| compound | symmetry | case | method | remark | result | experiment |
|---|---|---|---|---|---|---|
| RuHfSr$_2$O$_6$ | #87 | +1% equibiaxial strain in (100) | DFT (PBE) | - | lattice constant c 8.213 Å; density 6.880 g/cm³; mean distance to the nearest neighbour 2.144 Å; shortest distance from Sr to its first shell of neighbours 2.658 Å; longest distance from Sr to its first shell of neighbours 3.107 Å; strain normal to the (100) plane -0.828 % | - |
| ScMgSe$_2$I | #119 | under 6 GPa | DFT (r2SCAN) | doubtful | lattice constant c 15.90 Å | - |
| TiN | P63/mmc | -2% uniaxial strain along [11-20] | DFT (PBEsol) | - | lattice constant c 10.53 Å; density 5.418 g/cm³; mean distance to the nearest neighbour 2.108 Å; shortest distance from N to its first shell of neighbours 2.098 Å; longest distance from N to its first shell of neighbours 2.152 Å; mean transverse strain 0.397 % | unstrained TiN (cubic (fcc), Fm-3m): density = 5.4 g/cm³ |
| GaP | P63/mmc | - | rev-vdW-DF2 | doubtful | lattice constant c 7.470 Å | - |
| silicon dioxide | #15 | -2.25% equibiaxial strain in (001) | DFT (PBE) | doubtful | lattice constant c 9.002 Å | - |
| GeSi$_5$N$_8$ | #82 | under uniaxial strain of -2% in the [110] direction | DFT (PBEsol) | - | lattice constant c 6.631 Å; density 3.938 g/cm³; mean distance to the nearest neighbour 1.743 Å; shortest distance from Ge to its first shell of neighbours 1.827 Å; longest distance from Ge to its first shell of neighbours 1.833 Å; mean transverse strain 0.538 % | - |
| VTa$_4$C$_5$ | #139 | under uniaxial strain of +2% in the [100] direction | DFT (PBE) | - | lattice constant c 22.05 Å; density 12.61 g/cm³; mean distance to the nearest neighbour 2.173 Å; shortest distance from V to its first shell of neighbours 2.139 Å; longest distance from V to its first shell of neighbours 2.233 Å; mean transverse strain -0.463 % | - |
| Zr$_2$PbSrO$_6$ | #121 | under uniaxial strain of +2% in the [100] direction | DFT (PBEsol) | - | lattice constant c 8.320 Å; density 6.811 g/cm³; mean distance to the nearest neighbour 2.194 Å; shortest distance from O to its first shell of neighbours 2.080 Å; longest distance from O to its first shell of neighbours 2.105 Å; mean transverse strain -0.513 % | - |
| ZnHgSSe | #156 | -1.2% equibiaxial strain in (10$\bar{1}$0) | DFT (PBEsol) | - | lattice constant c 19.98 Å; density 6.613 g/cm³; mean distance to the nearest neighbour 2.446 Å; shortest distance from Se to its first shell of neighbours 2.431 Å; longest distance from Se to its first shell of neighbours 2.616 Å; strain normal to the (10-10) plane 1.360 % | - |
| wurtzite aluminum antimonide | - | -1.5% equibiaxial strain in (10$\bar{1}$0) | DFT (PBEsol) | - | lattice constant c 7.052 Å; density 4.296 g/cm³; mean distance to the nearest neighbour 2.649 Å; shortest distance from Sb to its first shell of neighbours 2.649 Å; longest distance from Sb to its first shell of neighbours 2.662 Å; strain normal to the (10-10) plane 1.056 % | unstrained AlSb (F-43m): density = 4.26 g/cm³ (300 K) |
| Zr$_2$LaKO$_6$ | #121 | +1.5% equibiaxial strain in (100) | DFT (PBEsol) | - | lattice constant c 8.516 Å; density 5.451 g/cm³; mean distance to the nearest neighbour 2.203 Å; shortest distance from O to its first shell of neighbours 2.089 Å; longest distance from O to its first shell of neighbours 2.139 Å; strain normal to the (100) plane -1.360 % | - |
| MnBi2Te4 | R-3m | -4.5% uniaxial strain along [11-20] | PBE+D3(BJ) | - | lattice constant c 41.06 Å; density 7.792 g/cm³; mean distance to the nearest neighbour 2.945 Å; shortest distance from Te to its first shell of neighbours 2.844 Å; longest distance from Te to its first shell of neighbours 3.048 Å; mean transverse strain 1.434 % | unstrained MnBi2Te4 (R-3m): a = 4.334, c = 40.931 Å (room-temperature powder XRD) |